Calculated properties

Task: estimate the HSE12s result for AgCdInSe3 [Cm].
Answer: calculated lowest direct bandgap 0.890 eV

Task: estimate the CAM-B3LYP result for lead metasilicate (PbSiO3) [Pm-3m].
Answer: cell volume per atom 10 A^3/atom
In experiments on PbSiO3 (P2/c), the volume is 14.93 Å³/atom (diffraction).